MS2 predicts that the strontium calcium magnesium selenide SrCa4MgSe6 (C2/m) (remark: doubtful) has a conduction-band effective mass of 0.41 m_0.
PET-OMat-S (machine-learned potential) gives FeP (iron monophosphide) (I4/mmm) a bulk elastic modulus of 206 GPa. When FeP (MnP-type orthorhombic, Pnma) is measured, the bulk modulus is 205 GPa (high-pressure diffraction).
rSCAN predicts that CsCl-type strontium oxide (at p = 20 GPa) has a m_h* (harmonic average over directions) of 0.792 m_0.
r²SCAN+rVV10 predicts that the titanium molybdenum telluride Ti2MoTe6 (P-6m2) has a calculated density of 6.291 g/cm3, a mean nearest-neighbor separation of 2.766 angstrom, a unit-cell edge length a of 3.679 angstrom, a cell parameter along the c axis of 21.55 angstrom and an average Ti-site bond length (6 nearest neighbors) of 2.774 angstrom.
PBEsol+DMFT gives C54 titanium digermanide (Fddd) (ε_biax = +0.5% in the (010) plane) a maximum dynamically screened moment of a d shell in the paramagnetic state of 0.094 Bohr magnetons, a largest instantaneous d-shell moment m_inst of 1.638 Bohr magnetons and a m*/m_band of 1.117.
MACE-MPA-0 (machine-learned potential) gives MgTiF6 (magnesium hexafluorotitanate) (Fm-3m) a polycrystalline longitudinal sound velocity of 6.880 km s⁻¹, a polycrystalline shear wave velocity of 3.780 km s⁻¹ and an elastic-constant Debye temperature T_D of 510.2 K.
r²SCAN gives NbTaSr2N2O4 (P4cc) an E_f of -2.6 eV atom⁻¹.
HSE predicts that LaFe4Al8 (I4/mmm) (at 5 GPa) has a calculated E_g of 0.0 eV.
MACE-MPA-0 (machine-learned potential) gives GdGaO3 (gadolinium orthogallate) (Pm-3m) a mean atomic volume of 11 Å3/atom.
GGA-PBEsol predicts that FeCoNi2 intermetallic (Pmm2) ([001], [100] shear strain component = +0.75%) has a calculated E_g of 0.0 eV.
PBEsol+U gives Rb2VF4 (I4/mmm) (spins parallel) a highest spin moment of any atom of 2.229 Bohr magnetons.
MACE-MPA-0 (machine-learned potential) predicts that the gallium bismuth telluride Ga3BiTe2 (I4/mmm) has a mean atomic volume of 26 Å3/atom.
r²SCAN gives Fe3CoPt4 intermetallic (C2/m) (remark: doubtful: it includes the strain energy of another functional's geometry) an E_f of -0.3 eV atom⁻¹.
GGA-PBEsol predicts that TiNbSi4 (C2/m) has a mean atomic volume of 14 Å3/atom.
PET-OMAD-S (machine-learned potential) gives SrAl2 intermetallic (P6/mmm) (remark: doubtful: it relaxed to a cell whose proportions differ from the given one's by over 8%) a Hill-averaged shear modulus G_H of 24.45 GPa, a modulus of elasticity (Hill average) of 58.81 GPa, a C11 of 109.0 GPa, a C12 of 17.59 GPa, a C13 of 28.70 GPa and a C33 of 23.41 GPa.
HSE gives the lithium scandium indium telluride Li4Sc3InTe8 (C2/m) a unit-cell edge length a of 13.65 angstrom, a cell parameter along the b axis of 8.374 angstrom, a cell parameter along the c axis of 9.902 angstrom, a calculated density of 5.226 g/cm3, a mean nearest-neighbor separation of 2.910 angstrom and a ∠(a, c) of the conventional cell of 133.2 degrees.